DFT results

| Formula | Space group | Method | Volume [Å³ per atom] | experiment |
|---|---|---|---|---|
| villiaumite (NaF) | - | MACE-MPA-0 (machine-learned potential) | 13.3 | volume 12.44 Å³/atom (303 K, diffraction) |
| RbSbO$_{3}$ | Pm$\bar{3}$m | SevenNet-0 (machine-learned potential) | 13.7 | - |
| PbSO3 | Pnma | DFT (PBEsol) | 14.6 | PbSO3 (P21/m): volume 14.77 Å³/atom (diffraction) |
| galena (PbS) | Fm-3m | AM05 | 26.0 | volume 26.15 Å³/atom (diffraction) |
| CrB-type SrSi | Cmcm | PBE+D3(BJ) | 26.6 | volume 27.64 Å³/atom (diffraction) |
| Nb4Zn2AgAl6Si3 | Pmm2 | DFT (PBE) | 15.8 | - |
| Sc$_{2}$InGaN$_{4}$ | P4/mmm | DFT (PBEsol) | 11.2 | - |
| Hf2SiGeO8 | Immm | MACE-MPA-0 (machine-learned potential) | 10.7 | - |
| TaNSe | P4/nmm | DFT (PBE) | 14.0 | - |
| PtNi$_{3}$ | C2/m | SevenNet-0 (machine-learned potential) | 12.1 | - |
| TaNb$_{2}$N$_{3}$ | P$\bar{6}$m2 | r2SCAN meta-GGA | 10.8 | - |
| LaS | I4/mmm | r2SCAN+D3(BJ)-ATM | 25.2 | LaS (Fm-3m): volume 25.08 Å³/atom (diffraction) |
| MgIn2S4 | Fd-3m | PET-OMAD-S (machine-learned potential) | 22.3 | volume 21.80 Å³/atom (diffraction) |
| ordered CoGe$_{0.5}$Si$_{0.5}$ | P2$_{1}$ | SevenNet-l3i5 (machine-learned potential) | 11.7 | - |
| Pb$_{3}$Cd$_{2}$Se$_{5}$ | C2/m | DFT (PBEsol) | 26.0 | - |
| ordered In$_{0.4}$Ga$_{0.6}$Sb | Imm2 | DFT (PBEsol) | 30.9 | - |